First-principles data

Compound & Symmetry & Method & Remark & Computed band gap [eV] & expt. \\
\hline
MgZrN$_2$ & R-3m & HSE06 & - & 2.08 & - \\
Ge$_3$Se$_2$S & C2/m & r2SCAN+rVV10 & - & 0.00 & - \\
Al2VSe2S2 & P-3m1 & HSE06 & - & 1.54 & - \\
GaGe$_8$As & Imm2 & HSE06 & - & 0.68 & - \\
Co$_3$Mn$_{10}$N$_{13}$ & C2/m & r²SCAN & - & 0.00 & - \\
Sb7Te13 & P-3m1 & rev-vdW-DF2 & - & 0.00 & - \\
Ba3TeO6 & I4/m & an optimally tuned hybrid with spin-orbit coupling & - & 6.05 & - \\
Cr4C3N & Fmm2 & r²SCAN & - & 0.00 & - \\
LiIn3GaP3TeS & Imm2 & HSE06 & - & 1.04 & - \\
scandium tellurate & P4$_2$/mnm & HSE06 & - & 4.35 & - \\
Y3Te4 & Pm-3m & r2SCAN+rVV10 & - & 0.00 & - \\
Te$_2$Se & P2/c & r2SCANh & - & 1.35 & - \\
Ba$_3$Ca$_5$Mg$_2$NiPt & Imm2 & r²SCAN & - & 0.00 & - \\
NdAsSe & Pnma & HSE06 & 4f levels left out & 0.53 & - \\
CrMoF$_6$ & R-3 & r2SCAN+U & - & 3.07 & - \\
SiC$_3$ & Pnnm & r2SCAN+rVV10 & - & 0.00 & - \\
ordered YSe$_{0.75}$S$_{0.25}$ & P4/mmm & r2SCAN+rVV10 & - & 0.00 & - \\
Fe$_8$Al & I4/mmm & r²SCAN & - & 0.00 & - \\
half-Heusler LuNiSb & F-43m & r²SCAN & - & 0.31 & - \\
Al$_6$O$_3$(PO$_4$)$_4$ & C2 & HSE06 & - & 6.94 & - \\
lithium metavanadate & R3c & HSE06 & - & 3.76 & LiVO3 (C2/c): band gap 3.1 eV (powder, 295 K, diffuse reflectance) \\
AuGaO$_2$ & R-3m & HSE06 & - & 1.02 & - \\
Mg$_3$PN & R-3 & HSE06+D3 & - & 1.81 & - \\
Cs2PbO3 & Cmcm & HSE06+D3 & - & 3.08 & - \\
Ga2Te & P41212 & r2SCANh & - & 0.60 & - \\
Be$_2$GeSiN$_4$ & Pmn2$_1$ & evGW0 & - & 6.71 & - \\
CsAg$_3$Hg$_2$SnAs$_4$Te$_2$Se$_{10}$ & P1 & HSE06 & - & 1.27 & - \\
Pt$_2$GeP$_2$S & Pc & HSE06 & - & 1.43 & - \\
lithium oxide & I4$_1$/amd & HSE06 & - & 4.26 & Li2O (Fm-3m): band gap 8.0 eV (single crystal) \\
Cs$_2$RbVTe$_3$Se & Pmn2$_1$ & HSE06 & - & 1.67 & - \\
Al2Si5C5N2 & R3m & an optimally tuned hybrid & - & 1.94 & - \\
pyrite-type palladium diselenide & - & HSE06 & - & 0.00 & PdSe2 (Pbca): band gap 0.4 eV (thermal gap) \\